Calculations on scheelite strontium tungsten oxide (I4₁/a) with the RPA on the bulk modulus (on r2SCAN's orbitals) yield a B_0 (RPA) of 70 GPa. Experiment gives it a bulk modulus of 64 GPa. With HSE06 hybrid DFT, we obtain for AgZn2AlO4 (I-42m) a theoretical E_gap of 1.92 eV. Calculations on the (101̄0) surface of hexagonal Ca₅Sb₃ (P6₃/mcm) with r2SCAN+rVV10 yield a surface energy σ of 0.79 J/m^2. With r2SCAN meta-GGA, we obtain for the (111) surface of orthorhombic Ti₂AlSi₃ (Amm2) a surface energy σ of 1.84 J/m^2. With r2SCAN+rVV10, we obtain for TiF (R-3m) a V/N of 13.0 Å^3/atom. Calculations on trigonal Mg₂Ga₂Te₅ (P3̄m1) (start: HSE06) with G0W0@HSE06 yield a minimum direct energy gap E_g from HSE06-based G₀W₀ of 1.10 eV and an E_g^dir − E_g (HSE06+G0W0) of 0.00 eV. Calculations on cubic antiperovskite Mg₃SbN with HSE06 hybrid DFT yield a theoretical E_g (direct) of 1.56 eV. In the lab, Mg3SbN (Pm-3m) shows a smallest direct gap of 1.3 eV (film, 295 K, optical absorption onset). With HSE06 hybrid DFT, we obtain for åkermanite (dicalcium magnesium disilicate) a theoretical E_g (direct) of 6.77 eV. With r2SCAN meta-GGA, we obtain for cubic Zr₆ZnSn (Pm3̄) (remark: the crystal is unstable) an energy released on H₂ uptake of 2.14 eV per molecule. Calculations on orthorhombic Na₂PdSe₂ (Cmc2₁) with a photovoltaic cell's simulation (drift-diffusion, with HSE06's gap and AMSET on r2SCAN's bands) yield a power conversion efficiency under 405 nm laser illumination of 30.4 %, a fill factor under 405 nm laser illumination of 84 %, a J_sc/P_in (405 nm laser) of 327 mA/W and an open-circuit voltage under 405 nm laser illumination of 1.10 V. With r2SCAN meta-GGA, we obtain for CrRu (P63/mmc) a shear modulus G of 135 GPa and an elastic modulus (E) of 351 GPa. Calculations on Ruddlesden-Popper distrontium titanate (I4/mmm) with r2SCAN meta-GGA yield a magnetization M of 0.00 Bohr magnetons per atom. With r2SCAN fit to orders, we obtain for orthorhombic cobalt(II) tellurite (Pnma) (transition: Néel) a mean-field Néel temperature T_N from energy mapping of 68 K, a Weiss constant from a fit to ordered spin states of -67 K, a spin-wave bandwidth from exchange constants fitted to magnetic orderings of 12 meV and a spin-wave velocity (total-energy mapping) of 4.9 km s⁻¹. With r2SCAN meta-GGA, we obtain for tetragonal Ra₄Ta₄O₁₁ (P4/mmm) a theoretical E_gap of 0.00 eV. With r2SCAN+U, we obtain for triclinic Er₂Cu(SO₄)₂(SeO₃)₂ (P1̄) (remark: 4f moments left out; the magnetic order is undecided) a max. atomic moment of 0.75 Bohr magnetons, a net magnetization of 0.04 T and an energy of the lowest non-ferromagnetic order relative to the ferromagnetic state of 0.0 meV per magnetic atom. Calculations on rhombohedral Sr₆BiAl(BO₃)₆ (R3̄) with r2SCAN meta-GGA yield a shear modulus G of 46 GPa and an elastic modulus (E) of 117 GPa.